Calculated properties

With r²SCAN+rVV10, we obtain for CsAgBr₂ (space group P4/nmm) a centroid of the Cs-projected phonon DOS of 50 cm-1, a centroid of the Ag-projected phonon DOS of 74 cm-1 and a centroid of the Br-projected phonon DOS of 85 cm-1. With r²SCAN+U, we obtain for BiNiIrO6 (space group P42nm) a centroid of the Bi-projected phonon DOS of 142 cm-1, a centroid of the Ni-projected phonon DOS of 225 cm-1, a centroid of the Ir-projected phonon DOS of 205 cm-1 and a centroid of the O-projected phonon DOS of 445 cm-1. Calculations on TiGeO₄ (space group Cmmm) with DFT-r2SCAN yield a centroid of the Ti-projected phonon DOS of 305 cm-1, a centroid of the Ge-projected phonon DOS of 266 cm-1 and a centroid of the O-projected phonon DOS of 483 cm-1. Calculations on Mn₃V₂O₈ (space group Cmce) with r²SCAN+U yield a centroid of the Mn-projected phonon DOS of 186 cm-1, a centroid of the V-projected phonon DOS of 406 cm-1 and a centroid of the O-projected phonon DOS of 421 cm-1. Calculations on Hf₂Zn (space group I4/mmm) with DFT-r2SCAN yield a centroid of the Hf-projected phonon DOS of 113 cm-1 and a centroid of the Zn-projected phonon DOS of 139 cm-1. Calculations on LaTaO₄ (space group C2/c) with DFT-r2SCAN yield a centroid of the La-projected phonon DOS of 141 cm-1, a centroid of the Ta-projected phonon DOS of 181 cm-1 and a centroid of the O-projected phonon DOS of 431 cm-1. Calculations on MgGeN₂ (space group Cm) with DFT-r2SCAN yield a centroid of the Mg-projected phonon DOS of 349 cm-1, a centroid of the Ge-projected phonon DOS of 270 cm-1 and a centroid of the N-projected phonon DOS of 576 cm-1. With DFT-r2SCAN, we obtain for LiSrBO3 (space group P21/c) a centroid of the Li-projected phonon DOS of 414 cm-1, a centroid of the Sr-projected phonon DOS of 143 cm-1, a centroid of the B-projected phonon DOS of 901 cm-1 and a centroid of the O-projected phonon DOS of 459 cm-1. Calculations on Ba₅V₃O₁₂F apatite with DFT-r2SCAN yield a centroid of the Ba-projected phonon DOS of 99 cm-1, a centroid of the V-projected phonon DOS of 423 cm-1, a centroid of the O-projected phonon DOS of 401 cm-1 and a centroid of the F-projected phonon DOS of 195 cm-1. Calculations on Ca₂Cr₃O₈ (space group P-1) with r²SCAN+U yield a centroid of the Ca-projected phonon DOS of 227 cm-1, a centroid of the Cr-projected phonon DOS of 326 cm-1 and a centroid of the O-projected phonon DOS of 450 cm-1. As measured, SrAgAs (P63/mmc) has a Debye temperature of 220 K (single crystal, calorimetric, low-temperature Cp/T fit with T^3 and T^5 terms). Calculations on SrAgAs (space group P-62m) with DFT-r2SCAN yield an average phonon frequency of 108 cm-1, a θ_D (from mean phonon frequency) of 207 K, a maximum phonon gap width Δω_max of 0 cm-1, a zero-point energy of 20.1 meV/atom and a heat capacity per unit mass at constant volume and 298 K of 0.270 J/(g K). With DFT-r2SCAN, we obtain for MnRhTiSe₄ (space group Cm) a centroid of the Mn-projected phonon DOS of 134 cm-1, a centroid of the Rh-projected phonon DOS of 143 cm-1, a centroid of the Ti-projected phonon DOS of 214 cm-1 and a centroid of the Se-projected phonon DOS of 151 cm-1. Calculations on CrW2Se2S4 (space group R3m) with r²SCAN+rVV10 yield an average phonon frequency of 253 cm-1, a θ_D (from mean phonon frequency) of 486 K, a maximum phonon gap width Δω_max of 80 cm-1, a zero-point energy of 47.1 meV/atom and a heat capacity per unit mass at constant volume and 298 K of 0.276 J/(g K). With r²SCAN+rVV10, we obtain for In₂SnTe (space group I-42d) an average phonon frequency of 107 cm-1, a θ_D (from mean phonon frequency) of 206 K, a maximum phonon gap width Δω_max of 11 cm-1, a zero-point energy of 20.0 meV/atom and a heat capacity per unit mass at constant volume and 298 K of 0.204 J/(g K). With r²SCAN+U, we obtain for CaFe₂O₄ (space group Cmcm) a centroid of the Ca-projected phonon DOS of 242 cm-1, a centroid of the Fe-projected phonon DOS of 236 cm-1 and a centroid of the O-projected phonon DOS of 411 cm-1. With DFT-r2SCAN, we obtain for LaBiO₃ (space group Pnma) a centroid of the La-projected phonon DOS of 126 cm-1, a centroid of the Bi-projected phonon DOS of 108 cm-1 and a centroid of the O-projected phonon DOS of 324 cm-1. With DFT-r2SCAN, we obtain for half-Heusler ScNiBi an average phonon frequency of 161 cm-1, a θ_D (from mean phonon frequency) of 309 K, a maximum phonon gap width Δω_max of 44 cm-1, a zero-point energy of 29.9 meV/atom and a heat capacity per unit mass at constant volume and 298 K of 0.226 J/(g K). With DFT-r2SCAN, we obtain for HgIn₂S₄ (space group Fd-3m) a centroid of the Hg-projected phonon DOS of 59 cm-1, a centroid of the In-projected phonon DOS of 115 cm-1 and a centroid of the S-projected phonon DOS of 240 cm-1. With DFT-r2SCAN, we obtain for SrAuIn (space group Pnma) a centroid of the Sr-projected phonon DOS of 104 cm-1, a centroid of the Au-projected phonon DOS of 67 cm-1 and a centroid of the In-projected phonon DOS of 100 cm-1. With DFT-r2SCAN, we obtain for 2H-CuInO₂ a centroid of the Cu-projected phonon DOS of 160 cm-1, a centroid of the In-projected phonon DOS of 172 cm-1 and a centroid of the O-projected phonon DOS of 455 cm-1. With DFT-r2SCAN, we obtain for TaFeRuGa (space group F-43m) a centroid of the Ta-projected phonon DOS of 152 cm-1, a centroid of the Fe-projected phonon DOS of 234 cm-1, a centroid of the Ru-projected phonon DOS of 211 cm-1 and a centroid of the Ga-projected phonon DOS of 193 cm-1. Calculations on chalcopyrite CdSiAs₂ (space group I-42d) with DFT-r2SCAN yield a centroid of the Cd-projected phonon DOS of 100 cm-1, a centroid of the Si-projected phonon DOS of 332 cm-1 and a centroid of the As-projected phonon DOS of 175 cm-1. Calculations on Ag₄SiO₄ (space group P4₂/n) with DFT-r2SCAN yield a centroid of the Ag-projected phonon DOS of 97 cm-1, a centroid of the Si-projected phonon DOS of 553 cm-1 and a centroid of the O-projected phonon DOS of 471 cm-1. With r²SCAN+rVV10, we obtain for Y₂ScIn₃Se₆ (space group C2/m) a centroid of the Y-projected phonon DOS of 142 cm-1, a centroid of the Sc-projected phonon DOS of 188 cm-1, a centroid of the In-projected phonon DOS of 51 cm-1 and a centroid of the Se-projected phonon DOS of 125 cm-1. With DFT-r2SCAN, we obtain for MgIrO4 (space group Pnc2) an average phonon frequency of 401 cm-1, a θ_D (from mean phonon frequency) of 770 K, a maximum phonon gap width Δω_max of 65 cm-1, a zero-point energy of 74.6 meV/atom and a heat capacity per unit mass at constant volume and 298 K of 0.387 J/(g K). With r²SCAN+rVV10, we obtain for Hg3CdTe4 (space group P-43m) a centroid of the Hg-projected phonon DOS of 58 cm-1, a centroid of the Cd-projected phonon DOS of 94 cm-1 and a centroid of the Te-projected phonon DOS of 109 cm-1. With DFT-r2SCAN, we obtain for YAlO₂S (space group P4mm) a centroid of the Y-projected phonon DOS of 195 cm-1, a centroid of the Al-projected phonon DOS of 385 cm-1, a centroid of the O-projected phonon DOS of 471 cm-1 and a centroid of the S-projected phonon DOS of 255 cm-1. Calculations on HfNiSi (space group Pnma) with DFT-r2SCAN yield an average phonon frequency of 226 cm-1, a θ_D (from mean phonon frequency) of 433 K, a maximum phonon gap width Δω_max of 104 cm-1, a zero-point energy of 42.0 meV/atom and a heat capacity per unit mass at constant volume and 298 K of 0.252 J/(g K). With DFT-r2SCAN, we obtain for SrGeF₆ (space group R-3) a centroid of the Sr-projected phonon DOS of 127 cm-1, a centroid of the Ge-projected phonon DOS of 314 cm-1 and a centroid of the F-projected phonon DOS of 316 cm-1. With r²SCAN+U, we obtain for Mg₁₄ZnFeO₁₆ (space group P4/mmm) a centroid of the Mg-projected phonon DOS of 346 cm-1, a centroid of the Zn-projected phonon DOS of 186 cm-1, a centroid of the Fe-projected phonon DOS of 227 cm-1 and a centroid of the O-projected phonon DOS of 439 cm-1. Calculations on BiZrO₄ (space group P-1) with DFT-r2SCAN yield a centroid of the Bi-projected phonon DOS of 128 cm-1, a centroid of the Zr-projected phonon DOS of 212 cm-1 and a centroid of the O-projected phonon DOS of 398 cm-1. With DFT-r2SCAN, we obtain for MgSc2SnO6 (space group R3) a centroid of the Mg-projected phonon DOS of 310 cm-1, a centroid of the Sc-projected phonon DOS of 287 cm-1, a centroid of the Sn-projected phonon DOS of 210 cm-1 and a centroid of the O-projected phonon DOS of 440 cm-1.